Calculated properties

Calculations on wurtzite CdS (space group P63mc) with PBE0@PBE yield a calculated lowest direct bandgap of 2.736 eV. As measured, it has a band gap of 2.42 eV (bulk).

Calculations on the (11-20) surface plane of AuCu3OS (space group R3m) (9.8 Å thick) with HSE06 yield a calculated lowest direct bandgap of 1.936 eV.

Calculations on a freestanding sheet of ordered Bi2Se0.5Te2.5 (space group Pm) (1 layer thick) with PBE0@PBE yield a calculated lowest direct bandgap of 2.468 eV.

With PBE+D3(BJ), we obtain for Hf2ZrS5Se (space group Cm) a calculated lowest direct bandgap of 0.900 eV.

Calculations on the (11-20) surface plane of In4NP2As (space group R3m) (10.2 Å thick) with GGA-PBE yield a calculated lowest direct bandgap of 0.436 eV.

Calculations on GeSb2Te4 (space group R3m) with HSEsol yield a calculated lowest direct bandgap of 0.436 eV.

With r²SCAN, we obtain for the (1 0 0) surface plane of ordered InP0.8As0.2 (space group Imm2) (4.2 Å thick) a calculated lowest direct bandgap of 2.056 eV.

Calculations on the (110) surface of ZnTe (space group F-43m) (4.4 Å film) with PBE+D3 yield a calculated lowest direct bandgap of 2.380 eV. In the lab, bulk ZnTe (zincblende, F-43m) shows a band gap of 2.28 eV (300 K).

With vdW-DF-cx, we obtain for a sheet of BP (space group P63/mmc) (1 layer) a calculated lowest direct bandgap of 0.947 eV. Measurements on BP (F-43m) find a smallest direct gap of 4.25 eV (film, photo- and electroreflectance).

With HSE06@PBE, we obtain for a freestanding sheet of Sb2Se2Te (space group R3m) (3 ML) a calculated lowest direct bandgap of 0.308 eV.

With rev-vdW-DF2, we obtain for a freestanding sheet of BiSb3Se3Te3 (space group Cm) (2 ML) a calculated lowest direct bandgap of 0.358 eV.

With GGA-PBE, we obtain for the (001) surface of diamond cubic Si (space group Fd-3m) (8.2 Å film, hydrogen-capped) a calculated lowest direct bandgap of 1.486 eV. Measurements on bulk Si (Fd-3m) find a smallest direct gap of 3.4 eV (300 K).

Calculations on Pb5S4Se (space group I4/mmm) with HSE06 yield a calculated lowest direct bandgap of 0.582 eV.

With GGA-PBE, we obtain for RbSO2F (space group P21/m) a calculated lowest direct bandgap of 4.156 eV.

With HSE06@PBE, we obtain for the (0 1 0) surface plane of K2PtS2 (space group Immm) (13.7 Å thick) a calculated lowest direct bandgap of 2.318 eV.

With HSE06, we obtain for InGaPAs (space group R3m) a calculated lowest direct bandgap of 0.722 eV.

With HSEsol, we obtain for A-type Lu2O3 a calculated lowest direct bandgap of 5.500 eV. As measured, Lu2O3 (Ia-3) has a band gap of 5.79 eV (optical spectra).

Calculations on a sheet of BN (space group P-6m2) (3 layers) with PBE0@PBE yield a calculated lowest direct bandgap of 6.667 eV. As measured, BN (hexagonal (layered), P63/mmc) has a smallest direct gap of 6.42 eV (film, 300 K, photocurrent excitation spectroscopy).

With optB86b-vdW, we obtain for ordered W0.5Mo0.5SSe (space group Cm) a calculated lowest direct bandgap of 1.486 eV. Experiment gives W0.5Mo0.5SSe (alloy, P63/mmc) an optical gap of 1.74 eV (nanostructure, UV-Vis absorbance).

Calculations on ordered PbSe0.5Te0.5 (space group R-3m) with GGA-PBEsol yield a calculated lowest direct bandgap of 0.406 eV. Measurements on PbSe0.5Te0.5 (alloy, Fm-3m) find a band gap of 0.3 eV (300 K, optical gap).

With LDA, we obtain for the (0 0 1) surface plane of alpha-cristobalite-like CO2 (16.9 Å thick) a calculated lowest direct bandgap of 5.685 eV.

With HSE06, we obtain for the (0 1 0) surface plane of ordered GeSe0.5Te0.5 (space group Cm) (4.0 Å thick) a calculated lowest direct bandgap of 1.715 eV.

Calculations on the (11-20) surface plane of ordered YSc0.5In0.5N2 (space group R-3m) (5.0 Å thick) with HSEsol yield a calculated lowest direct bandgap of 1.103 eV.

Calculations on HfSSe (space group P3m1) with LDA yield a calculated lowest direct bandgap of 1.426 eV.

With WC, we obtain for ordered InBr0.5I0.5 (space group Amm2) a calculated lowest direct bandgap of 0.872 eV.

Calculations on a freestanding sheet of BiSbSe2Te (space group R3m) (1 layer thick) with HSE06 yield a calculated lowest direct bandgap of 1.739 eV. When bulk BiSbSe2Te (alloy, R-3m) is measured, the band gap is 0.16 eV (300 K, onset of infrared transmittance).

With GGA-PBEsol, we obtain for the (1 0 0) surface plane of ZrO2 (space group P42/nmc) (7.2 Å thick) a calculated lowest direct bandgap of 3.581 eV. In experiments on ZrO2 (tetragonal, P42/nmc), the smallest direct gap is 5.87 eV (film, nanostructure, 5 nm layers in Al2O3 nanolaminate, Al2O3 absorption subtracted, optical transmission and reflection).

Calculations on the (0001) surface plane of CaMg2Bi2 (space group P-3m1) (15.2 Å thick) with PBE0@PBE yield a calculated lowest direct bandgap of 1.806 eV.

With GGA-PBE, we obtain for a freestanding sheet of rhombohedral Bi2Se3 (space group R-3m) (3 ML) a calculated lowest direct bandgap of 0.400 eV. As measured, Bi2Se3 (tetradymite-type layered, R-3m) has an optical gap of 0.63 eV (few layers, film, 3 layers, optical absorption).

With PBEsol+U, we obtain for ordered Hf0.5Ti0.5O2 (space group I-4m2) a calculated lowest direct bandgap of 2.950 eV.

With WC, we obtain for NaLuO2 (space group I41/amd) a calculated lowest direct bandgap of 4.139 eV.

Calculations on the (1 1 0) surface plane of chalcopyrite ZnSiAs2 (space group I-42d) (5.9 Å thick) with HSE03 yield a calculated lowest direct bandgap of 0.432 eV. Measurements on bulk ZnSiAs2 (I-42d) find a smallest direct gap of 2.13 eV (300 K, A transition, electroreflectance).